Computed values

Compound & Space group & Case & Theory & Remark & Result & observed \\
\hline
VCo3S4 & P-43m & - & r²SCAN & - & formation enthalpy -0.55 eV/atom & - \\
spinel CuGa2O4 & Fd-3m & - & PBEsol & - & formation enthalpy -1.48 eV/atom & formation enthalpy = -1228 kJ/mol, or -1.8182 eV/atom (298 K) \\
AsCa2Mg2P3Sr2 & Cm & - & BEEF-vdW & - & calculated direct gap Eg,dir 1.518 eV & - \\
LiO & C2/m & -2.4% uniaxial strain along [010] & PBE0-1/3 & - & calculated direct gap Eg,dir 6.809 eV & unstrained LiO (P63/mmc): optical gap = 3.0 eV (powder, 295 K, UV/Vis diffuse reflectance) \\
Hg3PbTe4 & P-43m & - & WC & - & average volume per atom 37.8 A^3/atom & - \\
Ga2Al3As5 & Cm & - & HSE03 & - & frequency of the lowest Γ-point optical mode (negative values denote imaginary frequencies) 75.54 cm⁻¹ & - \\
As2In4NP & R3m & +1% uniaxial strain along [1-100] & LDA & - & calculated band gap 0.00 eV & - \\
Co7Ti & Fm-3m & on the lattice of TiRh7 & PBEsol+SOC & doubtful & calculated band gap 0.00 eV & - \\